Computed values

In experiments on unstrained TaN (P-62m), the volume is 11.34 Å³/atom (diffraction). Within r²SCAN, ε-tantalum mononitride [P-62m] (+0.75% (10-10) biaxial strain) is found to have a volume of 11.5 Å³ per atom.
Measurements on AuGa2 (Fm-3m) find a volume of 18.57 Å³/atom (diffraction). Within r²SCAN, AuGa2 [Fm-3m] is found to have a volume of 19.0 Å³ per atom.
Within PET-OMat-S (machine-learned potential), orthorhombic TiVO4 [Pnc2] (uniaxial strain ε = -3% along [001]) is found to have a volume of 10.3 Å³ per atom.
Experiment gives Pt5Ga3 (Cmmm) at ambient pressure a volume of 14.74 Å³/atom (diffraction). Within PET-MAD-S 1.6 (machine-learned potential), Pt5Ga3 [Cmmm] (at 5 GPa) is found to have a volume of 14.5 Å³ per atom.